First-principles data

## MoSnS4 (P-4m2)
SCAN results
DOS near EF (about ±0.2 eV): 0.780 states/eV per atom

## Ga5In3N8 (P3m1)
HSE06@PBE results
computed E_gap: 1.46 eV

## Cd2SiO4 (Pbam, no. 55)
DFT-PBE results
density: 6.726 g/cm³
avg. NN distance rNN: 1.958 Å
unit-cell parameter a: 5.476 Å
b: 9.718 Å
lattice parameter c: 2.941 Å
average distance from the Si site to its 6 nearest neighbors: 1.861 Å

## FeCoPt (Imm2, no. 44)
LAK results
DOS near EF (about ±0.2 eV): 0.678 states/eV per atom
mean carrier speed at the Fermi energy: 3.807 10⁵ m/s
spin polarization around the Fermi energy: -64.50 %
largest single-site spin moment (m_max): 3.126 μB

## WCo3GeSi3 (R3, no. 146)
DFT-PBE results
computed E_gap: 0.00 eV

## rock salt GaAs
DFT-PBEsol results
DOS near EF (about ±0.2 eV): 0.547 states/eV per atom
mean carrier speed at the Fermi energy: 9.818 10⁵ m/s
GH: 23.95 GPa
Hill-averaged Young's modulus: 65.36 GPa
energy relative to wurtzite: 239.2 meV per atom
measured: GaAs (F-43m): shear modulus 46.6 GPa, Young's modulus 117 GPa

## SiO2 (C2, no. 5), +3.6% shear strain between [100] and [010]
non-SCC DFTB (tight binding) results
E(ε) − E(0): 0.557 meV per atom
shear stress component: 0.394 GPa

## Ti5NbC3N3 (P3m1, no. 156)
DFT-PBEsol results
remark: doubtful: it includes the strain energy of another functional's geometry
formation energy: -1.38 eV/atom

## TiSiC2 (P3m1)
DFT (LDA) results
effective mass of electrons: 0.92 mₑ

## VCuBr2F (P2/m), at 2.5 GPa
PET-OMat-S (machine-learned potential) results
V/N: 20.3 A^3/atom

## MgCr4O8 (F-43m, no. 216), +1% biaxial strain in the (001) plane, other dimensions held
DFT-PBE results
DOS near EF (about ±0.4 eV): 0.503 states/eV per atom
spin polarization around the Fermi energy: 99.96 %
largest single-site spin moment (m_max): 2.096 μB
E(ε) − E(0): 1.965 meV per atom
average in-plane stress (σxx + σyy)/2 (tensile > 0): 2.860 GPa

## K2PdF4 (P4/mmm, no. 123)
PET-MAD-S 1.6 (machine-learned potential) results
lowest zone-center optical phonon frequency (negative if imaginary): 112.5 1/cm